Calculated properties

| crystal | symmetry | case | theory | remark | result | measured |
|---|---|---|---|---|---|---|
| IrPt3Ni4Si8 | Pm | +1.6% uniaxial strain along [100], other dimensions held | GGA-PBE | - | computed band-gap energy 0.00 eV | - |
| GaAl3As4 | Pmm2 | - | GFN1-xTB (tight binding) | - | atomic volume 22.2 Å³ per atom | - |
| Ge2MoCrTe6 | - | sheet | rSCAN | - | electron affinity (EA) 4.83 eV | - |
| InAuSb2 | P3m1 | - | GGA-PBE | without LO-TO splitting | highest optical phonon frequency at Γ 160 cm⁻¹ | - |
| PbGe4 | I-4m2 | +3.6% biaxial strain in the (001) plane | PW91 | - | atomic volume 28.9 Å³ per atom | - |
| HfOTe | P-6m2 | in the PtOTe lattice | LDA | doubtful: a control may not isolate what it is meant to, or may not be quite as described | density of electronic states g(E) within roughly 0.2 eV on either side of the Fermi level 0.061 states/eV per atom | - |
| HfSnO4 | R-3m | 15 GPa | HSE06@PBE | - | computed band-gap energy 4.46 eV | - |
| magnesium telluride (MgTe) | P63/mmc | 8 GPa | PET-OMAD-S (machine-learned potential) | - | atomic volume 26.8 Å³ per atom | MgTe (P63mc) at ambient pressure: volume = 32.42 Å³/atom (diffraction) |
| TiNiGe2 | Pmn21 | - | PET-OMat-S (machine-learned potential) | - | atomic volume 14.9 Å³ per atom | - |
| CoAu2CuSn4 | P2/m | +0.75% uniaxial deformation along [001] | r²SCAN | - | atomic volume 19.9 Å³ per atom | - |
| zircon-type lutetium phosphate | - | - | PET-OMAD-S (machine-learned potential) | - | atomic volume 11.7 Å³ per atom | volume = 11.40 Å³/atom (diffraction) |
| GaTaO4 | I41/amd | - | GGA-PBE | - | atomic volume 11.4 Å³ per atom | - |
| Ti2NBr | P-6m2 | (0001) plane strained biaxially by -2% | PET-OMat-S (machine-learned potential) | - | strain energy per atom 12.52 meV atom⁻¹; mean in-plane normal stress in the tension-positive convention -7.597 GPa | - |
| Li3Ga | Fm-3m | -1% uniaxial deformation along [111] | MACE-MPA-0 (machine-learned potential) | - | atomic volume 16.1 Å³ per atom | - |
| Li2SeO | P63mc | - | GGA-PBE | doubtful: it includes the strain energy of another functional's geometry | ΔH_f -0.98 eV per atom | - |
| Lu4Ag2LiCuS8 | Cm | - | r²SCAN | - | computed smallest direct gap 2.155 eV | - |